Computed values

compound	space group	case	theory	remark	result	expt.
GaAl5P6	#8	P-site Sn (SnP) (site 2 of 6), 1 in 18	DFT (PBE)	doubtful: the moment doesn't fit the electron count, so bands are partly filled on this k-mesh	calculated largest eigenvalue gap in the neighborhood of the Fermi level 1.131 eV; calculated gap between the highest occupied and lowest unoccupied levels 0.000 eV	-
2H-MoSe2	P63/mmc	neutral Se vacancy, 24-atom cell	rev-vdW-DF2	-	calculated largest eigenvalue gap in the neighborhood of the Fermi level 0.225 eV; calculated gap between the highest occupied and lowest unoccupied levels 0.225 eV	undoped MoSe2 (2H, P63/mmc): band gap = 1.1 eV (indirect)
ordered Ge0.25Si0.75O2	#5	Si-site Sn (SnSi) (site 2 of 2), 1 in 6	PBE0	-	calculated largest eigenvalue gap in the neighborhood of the Fermi level 6.561 eV; calculated gap between the highest occupied and lowest unoccupied levels 6.561 eV	-
rock-salt GaN	#225	neutral Ga vacancy (VGa), 32-atom cell	PBEsol+D3(BJ)	doubtful: the moment doesn't fit the electron count, so bands are partly filled on this k-mesh	calculated largest eigenvalue gap in the neighborhood of the Fermi level 0.332 eV; calculated gap between the highest occupied and lowest unoccupied levels 0.000 eV	undoped GaN (2H, P63mc): band gap = 3.5 eV (2 K, gap at Gamma)
In5GaP6	#156	neutral In self-interstitial (In_i), 36-atom cell	DFT (r2SCAN)	-	calculated largest eigenvalue gap in the neighborhood of the Fermi level 0.504 eV; calculated gap between the highest occupied and lowest unoccupied levels 0.000 eV	-
LiGeTaO5	C2/c	neutral Ta vacancy, 32-atom cell	DFT (PBEsol)	-	calculated largest eigenvalue gap in the neighborhood of the Fermi level 2.723 eV; calculated gap between the highest occupied and lowest unoccupied levels 0.099 eV	-
half-Heusler LuNiSb	#216	-	DFT (PBE)	-	calculated largest eigenvalue gap in the neighborhood of the Fermi level 0.223 eV; calculated gap between the highest occupied and lowest unoccupied levels 0.223 eV	-
ordered Ge0.125Si0.875	#215	neutral Si self-interstitial (Si_i), 32-atom cell	DFT (PBE)	-	calculated largest eigenvalue gap in the neighborhood of the Fermi level 0.426 eV; calculated gap between the highest occupied and lowest unoccupied levels 0.000 eV	-
MgAg2SnS4	#82	-	DFT (PBEsol)	-	calculated largest eigenvalue gap in the neighborhood of the Fermi level 0.693 eV; calculated gap between the highest occupied and lowest unoccupied levels 0.693 eV	-
zinc-blende InP	F-43m	-	HSE06@PBE	-	calculated largest eigenvalue gap in the neighborhood of the Fermi level 1.066 eV; calculated gap between the highest occupied and lowest unoccupied levels 1.066 eV	band gap = 1.29 eV (298 K)
GeC	-	free-standing 2D crystal	DFT (PBE)	-	calculated largest eigenvalue gap in the neighborhood of the Fermi level 2.034 eV; calculated gap between the highest occupied and lowest unoccupied levels 2.034 eV	-
GeSi5N8	Pm	-	hybrid DFT (HSE06)	-	calculated largest eigenvalue gap in the neighborhood of the Fermi level 5.552 eV; calculated gap between the highest occupied and lowest unoccupied levels 5.552 eV	-
Ga3Al4As7	#8	neutral antisite Al on the Ga sublattice (AlGa) (site 1 of 3), 42-atom cell	HSE06@PBE	-	calculated largest eigenvalue gap in the neighborhood of the Fermi level 1.590 eV; calculated gap between the highest occupied and lowest unoccupied levels 1.590 eV	-
Pb6SeTe5	#164	-	TPSS	-	calculated largest eigenvalue gap in the neighborhood of the Fermi level 0.774 eV; calculated gap between the highest occupied and lowest unoccupied levels 0.774 eV	-
ordered Hf0.75Ti0.25Se2	-	Se-site Cl (ClSe) (site 1 of 4) in a sheet, 1 in 24	DFT (PBE)	-	calculated largest eigenvalue gap in the neighborhood of the Fermi level 0.348 eV; calculated gap between the highest occupied and lowest unoccupied levels 0.000 eV	-
Li2Si2O5	Ccc2	N substituting for O (2-fold site), 1 in 20	HSE06@PBE	-	calculated largest eigenvalue gap in the neighborhood of the Fermi level 3.839 eV; calculated gap between the highest occupied and lowest unoccupied levels 2.581 eV; total magnetization of the cell 1 Bohr magnetons; largest atomic spin magnetic moment 0.258 Bohr magnetons	-
ordered Ga0.25Al0.75N	#26	neutral H interstitial (H_i), 32-atom cell	HSEsol	-	calculated largest eigenvalue gap in the neighborhood of the Fermi level 3.300 eV; calculated gap between the highest occupied and lowest unoccupied levels 0.000 eV	Ga0.25Al0.75N (alloy, wurtzite, P63mc): band gap = 5.25 eV (film, 300 K, deep-UV photoluminescence)
HfSnO4	#65	under -0.75% of biaxial strain in the (001) plane ({001} on the underlying tetragonal axes)	HSE06@PBE	-	calculated largest eigenvalue gap in the neighborhood of the Fermi level 4.247 eV; calculated gap between the highest occupied and lowest unoccupied levels 4.247 eV	-
LiGaS2	#33	-	HSE06@PBE	-	calculated largest eigenvalue gap in the neighborhood of the Fermi level 4.176 eV; calculated gap between the highest occupied and lowest unoccupied levels 4.176 eV	band gap = 4.15 eV
Ge2SiN4	I-42d	S substituting for N, 1 in 16	PW91	-	calculated largest eigenvalue gap in the neighborhood of the Fermi level 1.274 eV; calculated gap between the highest occupied and lowest unoccupied levels 0.000 eV	-
SnSSe	#156	-	PBE0@PBE	-	calculated largest eigenvalue gap in the neighborhood of the Fermi level 1.722 eV; calculated gap between the highest occupied and lowest unoccupied levels 1.722 eV	SnSSe (alloy, P-3m1): band gap = 1.59 eV (nanostructure, diffuse reflectance)
Hf2GeSiO8	I-4	neutral O vacancy (next to 1 Ge), 24-atom cell	HSE06@PBE	-	calculated largest eigenvalue gap in the neighborhood of the Fermi level 4.466 eV; calculated gap between the highest occupied and lowest unoccupied levels 4.466 eV	-
ordered Ge0.1875Si0.8125	#1	Si-site Ga (GaSi) (site 4 of 13), 1 in 26	MS2	-	calculated largest eigenvalue gap in the neighborhood of the Fermi level 0.646 eV; calculated gap between the highest occupied and lowest unoccupied levels 0.000 eV	-
ScGa3Al2N6	#156	Ga-site In (InGa) (site 1 of 3), 1 in 9	DFT (LDA)	-	calculated largest eigenvalue gap in the neighborhood of the Fermi level 2.287 eV; calculated gap between the highest occupied and lowest unoccupied levels 2.287 eV	-
Ti3SiO8	#115	-	WC	-	calculated largest eigenvalue gap in the neighborhood of the Fermi level 3.409 eV; calculated gap between the highest occupied and lowest unoccupied levels 3.409 eV	-
ordered SnSe1.25S0.75	#8	S-site Br (BrS) (site 1 of 3), 1 in 6	DFT (r2SCAN)	-	calculated largest eigenvalue gap in the neighborhood of the Fermi level 0.659 eV; calculated gap between the highest occupied and lowest unoccupied levels 0.000 eV	-
HfSn2S5Se	#156	-	HSE06@PBE	-	calculated largest eigenvalue gap in the neighborhood of the Fermi level 1.548 eV; calculated gap between the highest occupied and lowest unoccupied levels 1.548 eV	-
Ge3Si3N8	R3	neutral Ge interstitial, 28-atom cell	LAK	-	calculated largest eigenvalue gap in the neighborhood of the Fermi level 1.956 eV; calculated gap between the highest occupied and lowest unoccupied levels 1.956 eV	-
ordered PbHf0.5Ti0.5O3	#38	Hf-site Nb (NbHf), 1 in 4	PBE+U	-	calculated largest eigenvalue gap in the neighborhood of the Fermi level 2.525 eV; calculated gap between the highest occupied and lowest unoccupied levels 0.000 eV	-
ordered ZnSe0.5Te0.5	#115	Zn-site Ga (GaZn), 1 in 16	DFT (LDA)	-	calculated largest eigenvalue gap in the neighborhood of the Fermi level 0.631 eV; calculated gap between the highest occupied and lowest unoccupied levels 0.000 eV	undoped ZnSe0.5Te0.5 (alloy, F-43m): band gap = 2.3 eV
ordered AlAs0.5P0.5	#115	neutral As vacancy (VAs), 32-atom cell	revPBE	-	calculated largest eigenvalue gap in the neighborhood of the Fermi level 0.380 eV; calculated gap between the highest occupied and lowest unoccupied levels 0.000 eV	-
Mg5ZnO6	#12	neutral O vacancy (VO) (next to 5 Mg and 1 Zn), 24-atom cell	HSE06@PBE	-	calculated largest eigenvalue gap in the neighborhood of the Fermi level 3.456 eV; calculated gap between the highest occupied and lowest unoccupied levels 3.456 eV	-